DFT results

1. In3Ga3S2Se4 [#8], isolated sheet, 1 layer: HSE06@PBE computed E_g 2.42 eV
2. RuNi2Si6 [I4/mmm], (100) surface, 3.9 Å film: DFT-PBEsol computed E_g 0.00 eV
3. Na4O12I3Br [#146]: DFT-PBE computed E_g 3.90 eV
4. Sn3S2Se4 [#12]: HSE06@PBE computed E_g 1.46 eV
5. Pb2SnSe3 (lead tin selenide) [#71], (100) surface plane, 8.5 Å film: DFT-HSE06 computed E_g 1.46 eV [experiment: Pb2SnSe3 (alloy, Fm-3m): band gap = 0.1 eV (film, doped, 2 K, infrared Landau-level magneto-spectroscopy)]
6. Hg2MgSTe2 [#44], (100) surface plane, 6.7 Å film: DFT-PBE computed E_g 0.73 eV
7. 3R-WS2 [R3m], sheet, 3 layers: HSE06@PBE computed E_g 1.64 eV [experiment: WS2 (R3m): optical gap = 1.95 eV (film, 1 layer, 295 K, micro-photoluminescence peak)]
8. cubic BaPtAs: DFT-PBE computed E_g 0.00 eV
9. CdZnSn2O6 (cadmium zinc tin oxide) [#146]: PBE+D3(BJ) computed E_g 0.97 eV
10. Au-Ag compound AuAg3 [#194], (0001) surface plane, 9.6 Å film: PW91 computed E_g 0.00 eV
11. sodium iodide [#225]: DFT-r2SCAN computed E_g 4.45 eV [experiment: band gap = 5.9 eV (300 K, Tl-activated scintillator)]
12. ZrFePdSi2 (zirconium iron palladium silicide) [#119]: PBE+rVV10L computed E_g 0.00 eV
13. wurtzite indium arsenide, (10-10) surface plane, 3.8 Å film: DFT-HSE06 computed E_g 1.98 eV [experiment: InAs (wurtzite, P63mc): band gap = 0.48 eV (nanostructure, 10 K, polarized photocurrent spectroscopy)]
14. CsCl-type ScRu, (110) surface plane, 4.5 Å film: DFT (LDA) computed E_g 0.00 eV
15. orthorhombic barium hydride: PBE0 computed E_g 4.44 eV
16. ordered SnS1.5Se0.5 [#44], (110) surface plane, 5.2 Å film: HSE06@PBE computed E_g 1.97 eV